Calculated properties

MgCd2ZnO4 (P3m1, trigonal) was studied in MACE-MPA-0 (machine-learned potential), where its elastic stiffness constant C44 equals 22.04 GPa.
Cu3Au-type Pt3Sn (at 6 GPa) was studied in PBE, where its atomic volume equals 16.3 A^3/atom. As measured, Pt3Sn (Pm-3m) at ambient pressure has a volume of 16.00 Å³/atom (diffraction).
cubic Mn3Ga (Fm-3m, cubic) (biaxial ε∥ = +0.5%, (001) plane) was studied in PBE (remark: not the ground state), where its atomic volume equals 11.9 A^3/atom.
Sc3Al2InN6 (C2/m, monoclinic) (biaxial ε∥ = +1.5%, (001) plane) was studied in PBE0, where its calculated band gap Eg equals 2.70 eV.
Within PBE, PtCoB2 (I-4m2, tetragonal) (biaxial ε∥ = +0.5%, (001) plane) is found to have a near-Fermi-level density of states (DOS, window half-width ≈ 0.2 eV) of 0.275 states/eV per atom, a strain-induced change in total energy of 0.298 meV atom⁻¹ and an average of the two in-plane principal stresses (tension taken as positive) of 1.313 GPa.
HfZrSnGeO8 (Pm, monoclinic) was studied in PBE, where its electron band mass equals 0.39 m_0.
Within PET-OMat-S+D3(BJ) (machine-learned potential), BaSrHfZrO6 (Pmmm, orthorhombic) (under uniaxial strain of -0.5% in the [001] direction) is found to have an atomic volume of 14.4 A^3/atom.
Within PBE+D3(BJ), W3HfS8 (P-6m2, hexagonal) (biaxial ε∥ = -3%, (0001) plane) is found to have a near-Fermi-level density of states (DOS, window half-width ≈ 0.4 eV) of 0.131 states/eV per atom, a strain-induced change in total energy of 29.90 meV atom⁻¹ and an average of the two in-plane principal stresses (tension taken as positive) of -8.976 GPa.
Ga2PAs (Ima2, orthorhombic) was studied in LDA, where its atomic volume equals 21.2 A^3/atom.
Within LDA, Fe3Co4 (R-3m, rhombohedral) (under uniaxial strain of +2.4% in the [11-20] direction) is found to have an atomic volume of 9.7 A^3/atom.
HfZrN (Cmmm, orthorhombic) (under uniaxial strain of -1% in the [010] direction) was studied in r2SCAN (remark: without LO-TO splitting), where its ω_max(Γ) equals 562 cm⁻¹.
Within BLYP, L10 PdPt is found to have a ΘD (elastic) of 200.7 K.
TaCoNi2Al2 (Amm2, orthorhombic) was studied in AM05, where its atomic volume equals 12.5 A^3/atom.
Within LDA, In2TeS (Ama2) is found to have an atomic volume of 26.7 A^3/atom.
Within r2SCAN+D3(BJ), SiIn (P6_3mc, hexagonal) (remark: doubtful: it includes the strain energy of another functional's geometry) is found to have a total energy with respect to the I-4m2 structure of 30.87 meV atom⁻¹.
Within PBE, Sn5SiGe6 (P31m, trigonal) (strained +4.5% in shear between [1-100] and [11-20]) is found to have a strain-induced change in total energy of 5.816 meV atom⁻¹ and a τ_shear of 1.431 GPa.